Simulation summary

SevenNet-0 (machine-learned potential) run on Pb3ZrTi2O9 (space group P4mm) finished: formation energy = -2.38 eV/atom
PBE run on MgCu2Zn3O6 (space group R3), on the lattice of MgCd2Zn3O6 finished: magnetic moment = 0.17 μB/atom
PBEsol run on InSb (indium monoantimonide) (space group P4/mmm), at 1.5 GPa finished: volume = 27.3 Å³/atom [measured: InSb (F-43m) at ambient pressure: volume 33.85 Å³/atom (diffraction)]
r2SCAN run on BaFe2PAs (space group I4mm), +1.2% uniaxial strain along [110] finished: lattice constant a = 3.871 Å, lattice constant c = 12.47 Å, density = 6.307 g/cm³, mean distance to the nearest neighbour = 2.444 Å, shortest distance from Ba to its first shell of neighbours = 3.365 Å, longest distance from Ba to its first shell of neighbours = 4.254 Å
PBE run on Y2Pt2BiSb (space group R3m) finished: volume = 24.8 Å³/atom
HSE06@PBE run on In2GaAlO6 (space group P-6m2) finished: theoretical band gap = 3.45 eV
PET-OMat-S (machine-learned potential) run on KCrH3 (space group Pm-3m) finished: formation energy = 0.00 eV/atom
PBE run on Nb4WSi5 (space group R-3m) finished: formation energy = -0.07 eV/atom
PBEsol run on CuAg2Sn (space group Fm-3m) finished: formation energy = 0.08 eV/atom
PBEsol run on tetragonal barium metatitanate finished: lattice constant a = 3.967 Å, lattice constant c = 4.070 Å, density = 6.044 g/cm³, mean distance to the nearest neighbour = 2.089 Å, shortest distance from Ti to its first shell of neighbours = 1.840 Å, longest distance from Ti to its first shell of neighbours = 2.230 Å [measured: a = 3.995, c = 4.034 Å (tetragonal, 298 K), density 6000 kg/m³ (tetragonal)]
LDA run on SrH2 (strontium dihydride) (space group Fm-3m) finished: theoretical smallest direct gap = 2.528 eV
r2SCAN run on Fe4Co4CN (space group P4/mmm) finished: magnetic moment = 1.68 μB/atom
PBEsol run on HfZr2Ti2N5 (space group R3m), +2.4% biaxial strain in the (0001) plane finished: density of states within about 0.2 eV of the Fermi level = 0.356 states/eV per atom, energy relative to the unstrained cell = 17.89 meV/atom, mean in-plane stress, positive in tension = 10.81 GPa
r2SCAN run on TiMoN2 (space group Cc), +1.5% biaxial strain in the (100) plane finished: volume = 10.1 Å³/atom
SevenNet-0 (machine-learned potential) run on BaCaZr2O6 (space group Amm2) (remark: without LO-TO splitting) finished: highest zone-center phonon = 751 cm-1
r2SCAN run on NbMo3Se8 (space group P-6m2) finished: density of states within about 0.4 eV of the Fermi level = 0.205 states/eV per atom
r2SCAN run on Ge3Si5C4 (space group Pm), +2.4% biaxial strain in the (100) plane (remark: doubtful) finished: energy relative to the unstrained cell = 9.720 meV/atom
PBE+D3(BJ) run on LiAgGeS3 (space group P21) finished: hole mass (harmonic mean over directions) = 1.736 m_e
GLLB-SC run on Cu4ICl3 (space group P-43m), -2% biaxial strain in the (111) plane finished: hole mass (harmonic mean over directions) = 0.746 m_e
PBEsol run on InGaNSb (space group R3m), +2.4% biaxial strain in the (0001) plane, other dimensions held finished: density of states within about 0.2 eV of the Fermi level = 0.223 states/eV per atom, mean in-plane stress, positive in tension = 3.462 GPa
SevenNet-0 (machine-learned potential) run on In4Al2PSb5 (space group P3m1) finished: formation energy = -0.12 eV/atom
r2SCAN run on K3NaCrCl6 (space group R-3m), at 8 GPa finished: theoretical band gap = 0.00 eV
r2SCAN run on BaHgFeAs2 (space group F222) finished: largest spin moment on one atom = 3.181 μB
PW91 run on CaGa2Se4 (calcium selenogallate) (space group I-4) finished: elastic constant C13 = 21.51 GPa, elastic constant C33 = 23.40 GPa, elastic constant C44 = 15.85 GPa, Poisson's ratio (Hill average) = 0.291, longitudinal speed of sound in a polycrystal = 3.205 km/s, transverse speed of sound in a polycrystal = 1.741 km/s